First-principles data

The (010) surface plane of monoclinic VTaO5 in P21/m, #11 (9.3 Å film) was studied in HSEsol, where its calculated band gap equals 2.67 eV.
tetragonal ordered LaMg0.5Zn0.5 in P4/mmm, #123 was studied in PBEsol, where its calculated band gap equals 0.00 eV.
Within B3LYP, Mg4SO3 in Pm-3m is found to have a calculated band gap of 5.56 eV.
Within HSE06@PBE, an ultrathin sheet of monoclinic Hf3S5Se in Cm, #8 (1 layer) is found to have a calculated band gap of 1.82 eV. Experiment gives bulk Hf3S5Se (alloy, P-3m1) a band gap of 1.73 eV (300 K, optical absorption edge).
The (001) surface plane of rock-salt LiF (16.0 Å film) was studied in PBEsol, where its calculated band gap equals 6.95 eV. Experiment gives bulk LiF (Fm-3m) a band gap of 13.6 eV (direct).
The (110) surface of Na3Li3Cl4I2 in P2/m (10.4 Å film) was studied in HSE06@PBE, where its calculated band gap equals 4.21 eV.
rock-salt NaF in Fm-3m, #225 was studied in HSE06@PBE, where its calculated band gap equals 8.25 eV. In experiments on it, the band gap is 11.5 eV.
Within PBE, GeSi2N4 in Cc is found to have a calculated band gap of 3.58 eV.
Within SCAN, the (110) surface plane of rock-salt SrTe in Fm-3m, #225 (11.9 Å film) is found to have a calculated band gap of 1.77 eV. Experimentally, bulk SrTe (Fm-3m) has a smallest direct gap of 3.6 eV (optical spectroscopy).
The (100) surface plane of orthorhombic ordered Cd0.8Hg0.2Te in Imm2, #44 (9.4 Å film) was studied in PBE, where its calculated band gap equals 1.16 eV. When bulk Cd0.8Hg0.2Te (alloy, F-43m) is measured, the band gap is 1.05 eV (300 K, optical transmission).
Within PBEsol, monoclinic Al2Sc2InYN6 in C2, #5 is found to have a calculated band gap of 1.43 eV.
wurtzite BeO in P63mc was studied in PBE0@PBE, where its calculated band gap equals 10.21 eV. In the lab, it shows a band gap of 10.6 eV (wurtzite).